DFT results

- Ge3SSeTe (P3m1), -2.25% biaxial strain in the (11-20) plane: PET-OMat-S (machine-learned potential) average volume per atom 23.7 Å³ per atom
- FePt2Ni (P4/mmm): LDA magnetic moment per atom 1.14 Bohr magnetons per atom
- SrCaMn2O6 (P4/mmm): GGA-PBE (remark: not the ground state) highest spin moment of any atom 2.620 μB
- HfTiSi4 (F222), at 2.5 GPa: SCAN computed VBM–CBM gap 0.00 eV
- Co4GeSi3 (R3): PET-MAD-S 1.6 (machine-learned potential) average volume per atom 10.8 Å³ per atom
- Mg3CrO4F (I4/mcm): PBE+U average volume per atom 10.5 Å³ per atom
- BaFe2HfO6 (R3), -2.4% biaxial strain in the (0001) plane: GGA-PBEsol highest spin moment of any atom 3.621 μB, energy relative to the unstrained structure 13.84 meV/atom, mean in-plane stress σ∥ (positive = tensile) -7.623 GPa
- Cu4BiAs3S4 (Pm), -1.6% biaxial strain in the (001) plane: GGA-PBEsol energy relative to the unstrained structure 3.871 meV/atom, mean in-plane stress σ∥ (positive = tensile) -1.800 GPa
- Mg3Co3Al7 (P63/mmc): GGA-PBE average volume per atom 15.5 Å³ per atom
- Sc2GeSiO7 (Cm): GGA-PBE CBM effective mass 2.39 m₀
- YTaO4 (P21), +1% biaxial strain in the (001) plane: PET-OMat-S+D3(BJ) (machine-learned potential) average volume per atom 12.0 Å³ per atom [lab value: unstrained YTaO4 (P2/c): volume 12.25 Å³/atom (diffraction)]
- WVO4 (Cmmm), +0.5% biaxial strain in the (010) plane: GGA-PBE average volume per atom 10.9 Å³ per atom